First-principles data

Task: estimate the WC result for ordered GaTe<sub>0.5</sub>S<sub>0.5</sub> in P4/mmm.
Answer: density of states within about 0.2 eV of the Fermi energy 0.347 states/eV per atom and Fermi-surface average of v<sub>F</sub> 8.669 10⁵ m/s

Task: estimate the HSE06 result for Co5PbGe in P4/mmm (remark: doubtful: the cell isn't fully relaxed).
Answer: lowest optical phonon frequency at Γ (imaginary shown as negative) -288.1 cm⁻¹

Q: What does r²SCAN+rVV10 give for ordered WS<sub>1.5</sub>Se<sub>0.5</sub> in Cm ((100) plane strained biaxially by +1.2%)?
A: The reciprocal of the direction-averaged inverse hole effective mass is 0.641 m₀.

Task: estimate the vdW-DF3-opt2 result for rocksalt cadmium monoxide.
Answer: cell volume per atom 13.3 Å³/atom
Experiment gives CdO (Fm-3m) a volume of 12.94 Å³/atom (diffraction).

Q: What does MS-PBEl give for chalcopyrite silver gallium ditelluride ((001) plane strained biaxially by +1.5%)?
A: The CBM effective mass is 0.05 m₀.

Task: estimate the WC result for TaPt<sub>2</sub>Al<sub>2</sub>Ge in I4/mmm.
Answer: density of states within about 0.4 eV of the Fermi energy 0.411 states/eV per atom

Task: estimate the r2SCAN result for Ca<sub>2</sub>IrZnC in P4/mmm.
Answer: density of states within about 0.2 eV of the Fermi energy 0.425 states/eV per atom

Task: estimate the optB86b-vdW result for B2 CoFe in Pm-3m (remark: without LO-TO splitting).
Answer: ω<sub>max</sub>(Γ) 240 cm⁻¹

Q: What does HSE12s+SOC give for molybdenum monoarsenide in P6<sub>3</sub>/mmc?
A: The density of states within about 0.4 eV of the Fermi energy is 0.348 states/eV per atom.

Task: estimate the GLLB-SC result for caesium lead chloride in Pm-3m (in the unit cell of CsPbBr<sub>3</sub>).
Answer: CBM effective mass 0.38 m₀

Task: estimate the SevenNet-0 (machine-learned potential) result for Sc<sub>2</sub>CoAgAl<sub>4</sub> in Amm2.
Answer: Voigt–Reuss–Hill shear modulus 23.62 GPa, VRH Young's modulus 65.59 GPa, Voigt-Reuss-Hill Poisson ratio ν<sub>VRH</sub> 0.389, v<sub>L</sub> (polycrystal) 5.416 km s⁻¹, transverse wave speed c<sub>T</sub> in a polycrystalline solid 2.313 km s⁻¹ and θ<sub>D</sub> from elastic constants 301.9 K

Task: estimate the PET-MAD-S 1.6 (machine-learned potential) result for lead bromide chloride in Cmmm (in the unit cell of CaBrCl) (remark: without LO-TO splitting).
Answer: ω<sub>max</sub>(Γ) 288 cm⁻¹

Q: What does SevenNet-0 (machine-learned potential) give for InB<sub>2</sub>Al<sub>2</sub>P<sub>5</sub> in C222<sub>1</sub>?
A: The B<sub>0</sub> is 100 GPa.

Task: estimate the MACE-MPA-0 (machine-learned potential) result for Sr<sub>2</sub>As<sub>2</sub>O<sub>2</sub>Se<sub>3</sub> in C2/m (remark: without LO-TO splitting).
Answer: ω<sub>max</sub>(Γ) 685 cm⁻¹

Q: What does r2SCAN give for YIn<sub>3</sub>N<sub>4</sub> in Pm-3m?
A: The Voigt–Reuss–Hill shear modulus is 109.2 GPa, the VRH Young's modulus is 271.1 GPa, the c<sub>11</sub> is 294.2 GPa, the c<sub>12</sub> is 115.3 GPa, the c<sub>44</sub> is 124.7 GPa and the Voigt-Reuss-Hill Poisson ratio ν<sub>VRH</sub> is 0.242.

Q: What does r²SCAN+D3(BJ) give for C<sub>17</sub>H<sub>10</sub>FN<sub>3</sub>O<sub>2</sub> in P-1 (external pressure of 4.5 GPa) (remark: doubtful: the cell isn't fully relaxed)?
A: The lowest optical phonon frequency at Γ (imaginary shown as negative) is 44.50 cm⁻¹.

Q: What does PBEsol give for Hf<sub>2</sub>Ti<sub>2</sub>Mn<sub>3</sub>Ir in Pmmm ((100) plane strained biaxially by +0.8%)?
A: The density of states within about 0.2 eV of the Fermi energy is 0.798 states/eV per atom, the electron spin polarization in an energy window around E<sub>F</sub> is -41.91 %, the largest on-site spin moment is 0.594 μB, the strain energy E<sub>s</sub> is 2.095 meV per atom and the mean in-plane stress (negative in compression) is 2.831 GPa.

Q: What does MACE-MPA-0+D3(BJ) (machine-learned potential) give for Sb<sub>2</sub>TeO<sub>6</sub> in Aea2?
A: The lowest optical phonon frequency at Γ (imaginary shown as negative) is -61.46 cm⁻¹.

Q: What does mBEEF give for PbAl<sub>2</sub>SnO<sub>6</sub> in P4/mmm?
A: The enthalpy of formation is -2.01 eV per atom.

Task: estimate the LDA result for Ag<sub>2</sub>PdO<sub>2</sub> in Immm ((010) plane strained biaxially by +2%).
Answer: cell volume per atom 13.1 Å³/atom
As measured, unstrained Ag2PdO2 (Immm) has a volume of 13.56 Å³/atom (diffraction).

Q: What does PBEsol give for NbNi<sub>7</sub> in Fm-3m (remark: doubtful)?
A: The density is 9.348 g/cm3.

Q: What does PET-OMat-S (machine-learned potential) give for Ga<sub>2</sub>Al<sub>4</sub>As<sub>3</sub>N<sub>3</sub> in P3m1?
A: The c<sub>44</sub> is 10.37 GPa, the Voigt-Reuss-Hill Poisson ratio ν<sub>VRH</sub> is 0.389, the calculated Vickers hardness (empirical relation) is 3.281 GPa, the v<sub>L</sub> (polycrystal) is 5.241 km s⁻¹, the transverse wave speed c<sub>T</sub> in a polycrystalline solid is 2.236 km s⁻¹ and the θ<sub>D</sub> from elastic constants is 296.3 K.

Q: What does r2SCAN give for Mo4CrMn3 in P4/mmm (remark: doubtful)?
A: The magnetization M is 0.59 μB per atom.

Task: estimate the r²SCAN+D3(BJ) result for niobium(IV) sulfide in P6<sub>3</sub>/mmc (in the unit cell of NbSe<sub>2</sub>).
Answer: mean nearest-neighbour (NN) spacing 2.503 Å and mean distance between the sulfur site and the 3 closest atoms 2.503 Å